{"formula": "Hg2Cd2STe3", "sg": "Pm, No. 6", "case": "-2.4% biaxial strain in the (100) plane", "xc": "PBE+D3(BJ)", "mean atomic volume [Å³/atom]": 31.9}
{"formula": "B2 AlRu", "sg": "Pm-3m, No. 221", "case": "at 2 GPa", "xc": "r²SCAN", "mean atomic volume [Å³/atom]": 13.2, "lab value": "AlRu (Pm-3m) at ambient pressure: volume = 13.39 Å³/atom (diffraction)"}
{"formula": "rock-salt LaS", "sg": "Fm-3m", "xc": "LDA", "mean atomic volume [Å³/atom]": 24.0, "lab value": "volume = 24.24 Å³/atom (diffraction)"}
{"formula": "VCd2Ge", "sg": "P4/mmm", "xc": "r²SCAN", "remark": "doubtful", "mean atomic volume [Å³/atom]": 18.5}
{"formula": "Na2SbNO6", "sg": "R32", "xc": "GGA-PBEsol", "mean atomic volume [Å³/atom]": 14.4}
{"formula": "AgScRb2Br6", "sg": "Fm-3m, No. 225", "xc": "GGA-PBE", "mean atomic volume [Å³/atom]": 33.8}
{"formula": "PbRuO3", "sg": "Pm-3m", "xc": "GGA-PBE", "mean atomic volume [Å³/atom]": 12.6}
{"formula": "PdSi", "sg": "P213", "xc": "GGA-PBE", "mean atomic volume [Å³/atom]": 14.5, "lab value": "PdSi (Pnma): volume = 14.65 Å³/atom (diffraction)"}
{"formula": "SnCaCs2Br6", "sg": "P4/mmm, No. 123", "case": "at 1 GPa", "xc": "GGA-PBE", "mean atomic volume [Å³/atom]": 38.1}
{"formula": "Al", "case": "at 4 GPa", "xc": "GGA-PBEsol", "mean atomic volume [Å³/atom]": 15.5, "lab value": "Al (Fm-3m) at ambient pressure: volume = 16.41 Å³/atom (diffraction)"}
{"formula": "GeSiO3", "sg": "Amm2, No. 38", "xc": "GGA-PBE", "mean atomic volume [Å³/atom]": 12.2}
{"formula": "NiCoGeSi", "sg": "P21, No. 4", "case": "+3.6% uniaxial strain along [010]", "xc": "PET-OMAD-S (machine-learned potential)", "mean atomic volume [Å³/atom]": 11.6}
{"formula": "BiLi", "sg": "P4/mmm, No. 123", "case": "at 2 GPa", "xc": "r²SCAN", "mean atomic volume [Å³/atom]": 22.7}
{"formula": "V10Ge3Si3", "sg": "P-62m", "xc": "GGA-PBEsol", "mean atomic volume [Å³/atom]": 13.3}
{"formula": "fluorite MgF2", "sg": "Fm-3m", "case": "-2% uniaxial strain along [110]", "xc": "GGA-PBE", "mean atomic volume [Å³/atom]": 10.3, "lab value": "unstrained MgF2 (P42/mnm): volume = 10.73 Å³/atom (diffraction)"}
{"formula": "β-Si3N4", "case": "at 8 GPa", "xc": "GGA-PBE", "mean atomic volume [Å³/atom]": 10.3, "lab value": "Si3N4 (P63/m) at ambient pressure: volume = 10.42 Å³/atom (diffraction)"}